{"compound": "orthorhombic ordered Hf0.5Ti0.5O2", "space_group": "Pmn21, orthorhombic", "system": "at 20 GPa", "method": "r²SCAN", "directional harmonic mean hole mass ⟨1/mh*⟩⁻¹ [m0]": 3.247}
{"compound": "orthorhombic LiCdPO4", "space_group": "Pnma, orthorhombic", "method": "GGA-PBEsol", "remark": "doubtful", "directional harmonic mean hole mass ⟨1/mh*⟩⁻¹ [m0]": 2.646}
{"compound": "Pb2ZrTiO6", "space_group": "P4/mmm", "system": "at 3 GPa", "method": "LDA", "directional harmonic mean hole mass ⟨1/mh*⟩⁻¹ [m0]": 0.382}
{"compound": "SnPtS4", "system": "sheet", "method": "GGA-PBE", "directional harmonic mean hole mass ⟨1/mh*⟩⁻¹ [m0]": 0.492, "average in-plane Young's modulus of the sheet [N/m]": 76.94}
{"compound": "tetragonal RbAgO", "space_group": "I4/mmm, tetragonal", "system": "-1.5% (001) biaxial strain, out-of-plane dimension fixed", "method": "r²SCAN", "remark": "doubtful", "directional harmonic mean hole mass ⟨1/mh*⟩⁻¹ [m0]": 3.666}
{"compound": "8H-silicon carbide", "space_group": "P63mc, hexagonal", "system": "-4.5% axial strain in the [0001] direction", "method": "LDA", "directional harmonic mean hole mass ⟨1/mh*⟩⁻¹ [m0]": 0.551, "energy relative to the unstrained structure [meV atom⁻¹]": 37.32, "uniaxial stress σ (positive in tension) [GPa]": -26.50, "expt.": "unstrained SiC (4H, P63mc): hole mass = 1 m_e (density-of-states)"}
{"compound": "Sc3InN4", "space_group": "C2/m", "method": "GGA-PBEsol", "directional harmonic mean hole mass ⟨1/mh*⟩⁻¹ [m0]": 0.592}
{"compound": "SrMgCl4", "space_group": "P4/mmm", "method": "GGA-PBE", "directional harmonic mean hole mass ⟨1/mh*⟩⁻¹ [m0]": 1.005}
{"compound": "monoclinic ordered MoS0.25Se1.75", "space_group": "Pm, monoclinic", "system": "+1% axial strain in the [100] direction", "method": "r2SCAN+D3(BJ)", "directional harmonic mean hole mass ⟨1/mh*⟩⁻¹ [m0]": 0.875, "energy relative to the unstrained structure [meV atom⁻¹]": 1.097, "uniaxial stress σ (positive in tension) [GPa]": 1.732}
{"compound": "LiInHf2O6", "space_group": "Pmm2", "system": "at 3 GPa", "method": "rev-vdW-DF2", "remark": "doubtful", "directional harmonic mean hole mass ⟨1/mh*⟩⁻¹ [m0]": 4.456}
{"compound": "rhombohedral ordered CdS0.2Te0.8", "space_group": "R3m, rhombohedral", "method": "LDA", "remark": "doubtful: the gap is so narrow that the bands may be inverted", "directional harmonic mean hole mass ⟨1/mh*⟩⁻¹ [m0]": 0.118}
{"compound": "cubic cadmium selenide", "space_group": "F-43m, cubic", "system": "+2% (001) biaxial strain, out-of-plane dimension fixed", "method": "GGA-PBE", "directional harmonic mean hole mass ⟨1/mh*⟩⁻¹ [m0]": 0.118, "energy relative to the unstrained structure [meV atom⁻¹]": 5.925, "mean in-plane stress σ∥ (positive = tensile) [GPa]": 1.765, "expt.": "unstrained CdSe (P63mc): hole mass = 0.6 m_e"}
{"compound": "monoclinic Mg5CdO6", "space_group": "C2/m, monoclinic", "system": "+1.5% equibiaxial strain in (001)", "method": "GGA-PBE", "remark": "doubtful", "directional harmonic mean hole mass ⟨1/mh*⟩⁻¹ [m0]": 1.288}
{"compound": "cubic cesium lead bromide", "system": "+1.5% (001) biaxial strain, out-of-plane dimension fixed", "method": "LDA", "directional harmonic mean hole mass ⟨1/mh*⟩⁻¹ [m0]": 0.122, "mean in-plane stress σ∥ (positive = tensile) [GPa]": 0.939, "expt.": "unstrained CsPbBr3 (Pnma): hole mass = 0.26 m_e (angle-resolved photoelectron spectroscopy)"}
{"compound": "hexagonal TiO2 (titanium dioxide)", "space_group": "P63/mmc, hexagonal", "method": "GGA-PBE", "remark": "doubtful", "directional harmonic mean hole mass ⟨1/mh*⟩⁻¹ [m0]": 1.465, "expt.": "TiO2 (anatase, I41/amd): hole mass = 0.8 m_e (298 K)"}
{"compound": "Sr2HfSnO6", "space_group": "I4/m", "method": "GGA-PBE", "remark": "doubtful", "directional harmonic mean hole mass ⟨1/mh*⟩⁻¹ [m0]": 2.211}